First-principles data

ZrTiSe4 in P2/m, monoclinic; r2SCAN+rVV10; V/N: 23.9 Å³/atom [expt.: volume 23.13 Å³/atom (diffraction)]
AcAgBi2 in P4/nmm, tetragonal; r2SCAN; V/N: 30.6 Å³/atom
Y3Sc3ReTe2 in P-62m, hexagonal; r2SCAN; V/N: 24.9 Å³/atom
Ca2Ga2O5 in Ima2, orthorhombic; r2SCAN; V/N: 12.1 Å³/atom
ZnBe2S3 in Pmn21, orthorhombic; r2SCAN; V/N: 16.0 Å³/atom
Li4Si2B2O9 in P1, triclinic; r2SCAN; V/N: 8.9 Å³/atom
Na2InPb in Pmmm, orthorhombic; PBEsol; V/N: 26.6 Å³/atom
AlGeO(BO3) in Pnma; r2SCAN; V/N: 10.9 Å³/atom
KIO2F2 in P-421m, tetragonal; r2SCAN; V/N: 17.7 Å³/atom [expt.: KIO2F2 (Pca21): volume 17.53 Å³/atom (diffraction)]
SnICl in P21/c, monoclinic; rev-vdW-DF2; V/N: 31.8 Å³/atom
Na2UF6 in P321; r2SCAN+U; V/N: 12.7 Å³/atom [expt.: Na2UF6 (P3): volume 13.01 Å³/atom (diffraction)]
LiBiO2 in Ibam, orthorhombic; r2SCAN; V/N: 14.7 Å³/atom [expt.: volume 14.51 Å³/atom (diffraction)]
AgSiP in R3m, rhombohedral; HSE06; V/N: 20.9 Å³/atom
Li7TlSe2 in I4/mmm, tetragonal; r2SCAN+rVV10; V/N: 17.9 Å³/atom
Sn4As3 in R-3m, rhombohedral; r2SCAN; V/N: 25.4 Å³/atom [expt.: volume 24.76 Å³/atom (diffraction)]
MgCuAs in F-43m, cubic; r2SCAN; V/N: 16.9 Å³/atom [expt.: MgCuAs (P4/nmm): volume 16.31 Å³/atom (diffraction)]
ThHS in P4/nmm, tetragonal; PBEsol; V/N: 15.9 Å³/atom
YbInGa in P63mc, hexagonal; r2SCAN; V/N: 23.1 Å³/atom
SrIn2P2 in P63/mmc, hexagonal; r2SCAN; V/N: 26.4 Å³/atom [expt.: volume 25.86 Å³/atom (90 K, diffraction)]
Ni2SnP in Pnma; r2SCAN; V/N: 14.5 Å³/atom
MgCd in Pm-3m, cubic; r2SCAN+rVV10; V/N: 20.6 Å³/atom [expt.: MgCd (Pmma): volume 21.31 Å³/atom (diffraction)]
BaPtH6 in R-3m; r2SCAN+rVV10; V/N: 11.8 Å³/atom
Rh6BeAs4 in P-6m2, hexagonal; r2SCAN; V/N: 15.1 Å³/atom
Ra5Ge3 in I4/mcm; r2SCAN; V/N: 41.7 Å³/atom
BiInTe2 in R-3m, rhombohedral; r2SCAN+rVV10; V/N: 32.8 Å³/atom
TaNb3O10 in P1, triclinic; r2SCAN; V/N: 12.1 Å³/atom
Sr2Ag3Sb in P-6m2, hexagonal; r2SCAN; V/N: 27.7 Å³/atom
Li2Sb in Pmmn, orthorhombic; r2SCAN; V/N: 19.6 Å³/atom [expt.: Li2Sb (P-62c): volume 19.83 Å³/atom (diffraction)]
SrGeF6 in R-3, rhombohedral; r2SCAN; V/N: 12.2 Å³/atom
K2NaNbO4 in Amm2, orthorhombic; r2SCAN; V/N: 17.1 Å³/atom
ThTe3 in Cmcm, orthorhombic; optB88-vdW; V/N: 32.5 Å³/atom
Li3NiNCl in Imm2; PBEsol; V/N: 16.0 Å³/atom